Computed values

NiCu, (101)-cut slab, ~8 Å thick ({111} of the parent cubic lattice), outermost Cu replaced by Al | RPBE | work function 4.64 eV
3R graphite (C), isolated sheet, number of layers: 3 | rVV10 | work function 4.33 eV [expt.: C (graphene): work function 4.5 eV (monolayer, neutral graphene)]
BiScSTe2, Zn substituting for Sc in a sheet, 25% Zn | rVV10+U (remark: doubtful) | work function 5.82 eV
tetragonal NbP(110) surface (#109), 10.6 Å thick film | DFT-r2SCAN | work function 3.81 eV
hexagonal ScZn3(0001) surface (#194), 8.6 Å thick film | DFT-PBEsol | work function 3.99 eV
CaBGeP (P4/nmm), (100) surface, 10.0 Å film | MS2 | work function 3.73 eV
monoclinic Hf2ZrSe4Te2 (#12), isolated sheet, number of layers: 2 | r2SCAN+rVV10 | work function 5.07 eV
hexagonal Mn3Ga(0001) surface (#194), 8.1 Å thick film | DFT (LDA) | work function 5.06 eV
orthorhombic CrTiHfN3(010) surface (#44), 6.5 Å thick film | HSE03 (remark: doubtful: this k-mesh is coarse for a metal) | work function 2.76 eV
CsCl-type CoAl(110) surface, 12.0 Å thick film | DFT-r2SCAN | work function 4.92 eV
Hf2PSe2Cl, isolated sheet | DFT-PBE (remark: doubtful) | work function 5.04 eV
B1 ZrN(001) surface, 13.7 Å thick film | BLYP | work function 2.04 eV [expt.: ZrN (Fm-3m): work function 3.9 eV]
B2 IrAl(110) surface, 10.6 Å thick film | DFT-PBE | work function 4.94 eV
HfZrTiN3 (Imm2), (010) surface, 6.7 Å film | DFT-PBEsol | work function 2.46 eV
rhombohedral PtCoOSe(11-20) surface (#160), 4.6 Å thick film | DFT-PBE | work function 4.88 eV
monoclinic ordered TiGe0.5Si1.5(100) surface (#5), 6.3 Å thick film | DFT-PBEsol | work function 4.28 eV
rhombohedral Mo2N(11-20) surface (#166), 5.8 Å thick film | DFT-PBE | work function 4.05 eV [expt.: Mo2N (phase not stated): work function 5.33 eV]
hcp Co (P63/mmc), (10-10) surface, 6.5 Å film | DFT-PBE | work function 4.71 eV [expt.: Co (P63/mmc): work function 5 eV (UPS)]
orthorhombic TiNiGe(010) surface (#62), 3.8 Å thick film | DFT-PBEsol | work function 4.24 eV
TaGa2Al, (100) film, about 8 Å thick, with Tl for the outermost Al | MS2 | work function 4.42 eV
Bi3SbSe3Te3, tin substitutional on bismuth (site 1 of 3) in a sheet, substitution level 1/6 | DFT-PBE (remark: doubtful) | work function 5.34 eV
orthorhombic AgCuAl2(110) surface (#47), 8.2 Å thick film | DFT (LDA) | work function 4.48 eV
CoTe2, (010)-cut slab, ca. 9 Å thick, outermost tellurium exchanged for sulfur | DFT-PBE | work function 5.02 eV
HfSeTe, sheet | DFT-PBEsol | work function 4.82 eV
tetragonal W2B(101) surface (#140), 3.6 Å thick film | DFT (LDA) | work function 4.03 eV
Cu(111) surface, 10.3 Å thick film | PBEsol+D3(BJ) | work function 4.93 eV [expt.: work function 4.85 eV ((111) face)]
Zr, (111) film, about 10 Å thick, with Ta for the outermost Zr | PW91 | work function 4.73 eV
orthorhombic Na2Au3(100) surface (#71), 9.5 Å thick film | DFT (LDA) | work function 4.23 eV
AuCuSb2, (10-10) film, about 11 Å thick | DFT (LDA) | work function 4.60 eV
orthorhombic ordered PdGe0.5Si0.5(100) surface (#31), 3.5 Å thick film | DFT-PBEsol | work function 4.81 eV
monoclinic PdNi2(001) surface (#15), 4.2 Å thick film | vdW-DF | work function 5.02 eV
trigonal Ta2N(10-10) surface (#164), 8.1 Å thick film | DFT-PBE | work function 4.01 eV